Computed values

PBEsol+SOC predicts that a vanadium-for-Sn substitution in SnMgN2 (Pna21) (substitution level 1/8) has a M_tot per cell of 0.925 μ_B, a largest single-site spin moment (m_max) of 0.720 μ_B and a magnitude of the largest atomic orbital magnetic moment of 0.015 μ_B.
r²SCAN gives Al6FeSi2 (P-62m) a unit-cell parameter a of 6.638 angstrom, a lattice parameter c of 3.571 angstrom, a theoretical density of 3.338 g cm⁻³, a nearest-neighbor distance averaged over all atoms of 2.465 angstrom and a minimum atomic pair distance r_min of 2.425 angstrom.
LDA gives the (001) face of theta-Ga2Cu (17.3 Å thick film) a γ_surf of 1.2 J m⁻².
HSE06 predicts that Cl substituting for Se in Sr2Mn2OSe2F2 (I4/mmm) (1 in 8) has a theoretical largest Eg near the Fermi energy of 2.491 eV and a theoretical E_LUMO − E_HOMO of 0.000 eV.
r²SCAN gives SnAg5 (C2/m) a ΔHf of 0.0 eV/atom.
r²SCAN gives the Cl_Se defect in Pt3Rb2Se4 (Fmmm) (25% Cl doping) an average of the 3 shortest interatomic distances from the doping site of 3.066 angstrom and a lattice volume change on a per-atom basis of -4.569 %.
r²SCAN predicts that NbInS2 (P-6m2) has a D(E) averaged from about 0.2 eV below to about 0.2 eV above EF of 0.346 states/eV per atom and an average Fermi velocity of 4.490 10⁵ m/s.
HSE06 gives the (100) face of InLaOSe2 (P4/nmm) (8.2 Å thick film) a conduction band minimum below the vacuum level of 2.8 eV.
r²SCAN predicts that Ag substituting for Rh in Ca2RhNiGe2 (P-4m2) (1 in 4) has a D(E) averaged from about 0.4 eV below to about 0.4 eV above EF of 0.680 states/eV per atom.
GW (G0W0 from r2SCAN) gives ordered Mg0.5Zn0.5O (I-42d) (ε_biaxial = +0.75%, strain plane (001)) a theoretical largest Eg near the Fermi energy of 4.074 eV and a theoretical E_LUMO − E_HOMO of 4.074 eV. Experimentally, Mg0.5Zn0.5O (alloy, P63mc) has a band gap of 4.5 eV (film).
HSE06 gives the (110) face of In2AsBi (I-42d) (4.6 Å thick film) a theoretical minimum direct band gap of 1.932 eV.
optPBE-vdW gives a sheet of VSn3S3Se5 (Pm) (2 layers) a net magnetic moment μ of 0.1 μB/atom.
HSE06 predicts that the Ag_Cd defect in γ-H2CdO2 (substitution level 1/6) has a theoretical E_LUMO − E_HOMO of 2.183 eV, a M_tot per cell of 1 μ_B and a largest single-site spin moment (m_max) of 0.539 μ_B.
r²SCAN gives the V_Rh[0] defect (next to 3 Cu and 9 Rh) in CuRh3 (P-6m2) (supercell of 36 atoms) (remark: doubtful: the average over energy may be far from the value at the Fermi level itself, and can even change the other way) a D(E) averaged from about 0.4 eV below to about 0.4 eV above EF of 1.417 states/eV per atom.
PBEsol predicts that the Al_Si defect (site 3 of 4) in Ni3Pt3Ge2Si4 (Pmm2) (substitution level 1/16) has a D(E) averaged from about 0.4 eV below to about 0.4 eV above EF of 0.270 states/eV per atom.
r²SCAN gives the (10-10) face of MoFe2 (P63/mmc) (12.0 Å thick film) (remark: doubtful) a theoretical energy gap of 0.0 eV.